First-principles data

## Cs2ScI5 (space group P4/mmm), +0.75% uniaxial strain along [001]
GGA-PBEsol results
energy relative to the unstrained cell: 0.247 meV/atom
uniaxial stress, positive in tension: 0.237 GPa

## K2SnCl4I2 (space group I4/mmm)
r²SCAN results
mean electron mass: 0.40 electron masses

## Ni2Ge (space group P4/nmm)
GGA-PBEsol results
volume: 12.0 Å³ per atom

## Ga2In4PdLa (space group P4/mmm)
SevenNet-0 (machine-learned potential) results
remark: without LO-TO splitting
top optical phonon: 242 cm⁻¹

## PdCo2Fe4Mn (space group I4/mmm)
HSE results
calculated band gap: 0.00 eV

## Fe6Co (space group R-3m)
GGA-PBEsol results
density of states within about 0.2 eV of the Fermi level: 1.646 states/eV per atom

## FeAs (space group I41md)
r²SCAN results
volume: 14.8 Å³ per atom
experiment: FeAs (Pnma): volume = 13.81 Å³/atom (diffraction)

## Ga3Zn4MnY2 (space group P-4m2)
r²SCAN results
transverse speed of sound in a polycrystal: 2.772 km/s
elastic Debye temperature: 349.6 K

## AgCo3Al4 (space group P4/mmm)
MS-B86bl results
energy of formation: -0.50 eV per atom

## ordered Si2.5Sn1.5C (space group Cm), +1% uniaxial strain along [010]
r²SCAN results
density of states within about 0.2 eV of the Fermi level: 0.202 states/eV per atom

## SrCs2Se2O8 (space group R-3m)
GGA-PBEsol results
energy of formation: -1.58 eV per atom

## Cs3KRb2O6 (space group Imm2)
GGA-PBEsol results
energy of formation: -1.07 eV per atom

## AuPt (space group Cmmm)
mBEEF results
density of states within about 0.4 eV of the Fermi level: 0.600 states/eV per atom

## Ag2Co5Ir (space group Amm2), +0.5% uniaxial strain along [001]
HISS results
calculated band gap: 0.00 eV

## ordered Sn0.125Si0.875 (space group R-3m), on the lattice of GeSi7
GGA-PBEsol results
density of states within about 0.4 eV of the Fermi level: 0.164 states/eV per atom

## Mo2CrNbC2N2 (space group P-3m1)
r²SCAN results
energy of formation: -0.36 eV per atom

## Ca2Cu2ZnO2S2 (space group I4/mmm), -3% biaxial strain in the (100) plane
SevenNet-l3i5+D3(BJ) (machine-learned potential) results
volume: 13.6 Å³ per atom

## GaAg2BSe4 (space group Ama2)
GGA-PBEsol results
volume: 21.8 Å³ per atom

## rock-salt YSe (space group Fm-3m)
GGA-PBEsol results
density of states within about 0.2 eV of the Fermi level: 0.492 states/eV per atom
mean Fermi velocity: 8.498 10⁵ m/s

## SnClI (space group Pnma)
r²SCAN+rVV10 results
shear modulus (Hill average): 10.78 GPa
Young's modulus (Hill average): 26.47 GPa
Poisson's ratio (Hill average): 0.228

## MoAs2 (space group C2/m)
PBEsol+DMFT results
largest lasting moment of a d shell in the paramagnet: 0.087 μB
largest instantaneous moment of a d shell: 1.748 μB
mass enhancement of the quasiparticles: 1.083

## pyrochlore-type Sc2Si2O7
rigid-ion Morse (force field) results
lowest optical phonon at the zone centre (negative if imaginary): -82.62 cm⁻¹

## NaAuC2 (space group P4/mmm), +2% biaxial strain in the (001) plane
SCAN+rVV10 results
energy relative to the unstrained cell: 3.124 meV/atom
mean in-plane stress, positive in tension: 1.293 GPa

## C6H9N3Te2 (space group P21)
PET-MAD-S 1.6+D3(BJ) (machine-learned potential) results
bulk modulus: 12 GPa

## Cs4IrS4 (space group C2/m), +3% uniaxial strain along [100], other dimensions held
r²SCAN results
remark: not the ground state
net moment: 0.33 μB per atom

## NiN4H6O4 (space group C2/m)
HSE06+BSE results
median energy of the optical transitions: 7.862 eV

## ordered Ga0.5Al0.5Bi (space group Pmm2), +1.5% biaxial strain in the (001) plane
r²SCAN results
mean in-plane stress, positive in tension: 0.986 GPa

## PbSnO3 (space group I4/mcm), +1.5% biaxial strain in the (001) plane
r²SCAN results
energy relative to the unstrained cell: 4.609 meV/atom
mean in-plane stress, positive in tension: 3.889 GPa

## IrZr (space group P4/mmm)
r²SCAN results
bulk modulus: 205 GPa

## RuTeCl (space group P-1), P-1 order with 62% unlike pairs
HSE results
remark: doubtful: the cells may differ in a second way, such as a distortion that only some of them made, so their differences needn't come from the stated change
calculated band gap: 0.71 eV

## Nb3MoRu2 (space group P4/mmm)
SevenNet-0 (machine-learned potential) results
bulk modulus: 195 GPa

## Ir3Se2Te4 (space group C2/m), +0.75% uniaxial strain along [100]
r²SCAN results
density of states within about 0.2 eV of the Fermi level: 0.175 states/eV per atom
energy relative to the unstrained cell: 0.698 meV/atom
uniaxial stress, positive in tension: 1.330 GPa